Computed values

[r2SCAN+U] Ca₂FeRhO₆ (P1̄, triclinic): magnetisation = 0.21 T, spin polarisation at Fermi level = -100 %
[DFT-r2SCAN] Ca5V3O12(O2) (P63/m): magnetisation = 0.040 T, spin polarisation at Fermi level = -100 %
[r2SCAN+rVV10] CoSn₃Te (P2₁, monoclinic): magnetisation = 0.009 T, spin polarisation at Fermi level = 11 %
[r2SCAN+rVV10] Na₂BaPuCl₈ (P2/m, monoclinic): magnetisation = 0.15 T
[r2SCAN+U] CaMn2PuO6 (R3): magnetisation = 1.24 T, spin polarisation at Fermi level = 100 %
[r2SCAN+U] La₂CoMnO₆ (lanthanum cobalt manganese oxide) (C2/m, monoclinic): magnetisation = 0.59 T; vs measured: La2CoMnO6 (P21/c): saturation moment per atom 0.568 μB (powder, 5 K, vibrating-sample magnetometry at 5 T)
[DFT-r2SCAN] Na₂CrZr₂S₆ (C2/m, monoclinic): magnetisation = 0.10 T, spin polarisation at Fermi level = -44 %
[DFT-r2SCAN] Sc₁₃Ga₂ (P1̄, triclinic): magnetisation = 0.024 T, spin polarisation at Fermi level = 0.0 %
[DFT-r2SCAN] ScPaVO₆ (C2, monoclinic): magnetisation = 0.11 T
[DFT-r2SCAN] Tl2BaNp3O12 (R-3m): magnetisation = 0.036 T, spin polarisation at Fermi level = 100 %
[DFT-r2SCAN] AlW₄S₈ (F4̄3m, cubic): magnetisation = 0.050 T, spin polarisation at Fermi level = -96 %
[DFT-r2SCAN] ZrNiRu₂B (P4/mmm, tetragonal): magnetisation = 0.16 T, spin polarisation at Fermi level = -68 %
[DFT-r2SCAN] Ni₂PtAu (P4/nmm, tetragonal): magnetisation = 0.40 T, spin polarisation at Fermi level = -62 %
[DFT-r2SCAN] Ni₃Pt (P4/mmm, tetragonal): magnetisation = 0.64 T, spin polarisation at Fermi level = -74 %; vs measured: Ni0.75Pt0.25 (alloy): saturation moment per atom 0.44 μB
[DFT-r2SCAN] Rb₂CuCr₄O₁₄·2H₂O (P1̄, triclinic): magnetisation = 0.031 T
[DFT-r2SCAN] Hf₃Mn₂Ru (Cmmm, orthorhombic): magnetisation = 0.24 T, spin polarisation at Fermi level = -47 %
[DFT-r2SCAN] ZrNiRuAl (F4̄3m, cubic): magnetisation = 0.13 T, spin polarisation at Fermi level = -7 %
[DFT-r2SCAN] MnFe4Pd15 (P4/mmm): magnetisation = 0.91 T, spin polarisation at Fermi level = -48 %
[DFT-r2SCAN] FePd₂Pt₅ (I4/mmm, tetragonal): magnetisation = 0.58 T, spin polarisation at Fermi level = 8 %
[DFT-r2SCAN] NiPtZn (Amm2): magnetisation = 0.11 T, spin polarisation at Fermi level = -3 %
[DFT-r2SCAN] Ba₃Cu₃Sc₄O₁₂ (I4/mcm, tetragonal): magnetisation = 0.12 T
[DFT-r2SCAN] ScNi₅P₂ (Immm, orthorhombic): magnetisation = 0.12 T, spin polarisation at Fermi level = -22 %
[r2SCAN+U+rVV10] NaNiAl3Cl12 (P21/c): magnetisation = 0.052 T
[DFT-r2SCAN] Zr₄AuSnC₂ (P6̄m2, hexagonal): magnetisation = 0.043 T, spin polarisation at Fermi level = -3 %
[DFT-r2SCAN] EuPdAt₄O₁₂ (C2, monoclinic): magnetisation = 0.30 T, spin polarisation at Fermi level = 77 %
[r2SCAN+rVV10] CaIn2UTe4 (P2/m): magnetisation = 0.096 T, spin polarisation at Fermi level = 72 %
[DFT-r2SCAN] RbCrP2O5S2 (C2): magnetisation = 0.17 T
[DFT-r2SCAN] CaYGaGe (Amm2, orthorhombic): magnetisation = 0.030 T, spin polarisation at Fermi level = 27 %
[DFT-r2SCAN] Sr2InTcO6 (P21/c): magnetisation = 0.18 T, spin polarisation at Fermi level = 100 %
[r2SCAN+rVV10] MgPaI₆ (C2/m, monoclinic): magnetisation = 0.036 T
[DFT-r2SCAN] Ni3InTe2 (I4/mmm): magnetisation = 0.094 T, spin polarisation at Fermi level = 0.0 %
[DFT-r2SCAN] LiGdCl₄ (I4₁/a, tetragonal): magnetisation = 0.59 T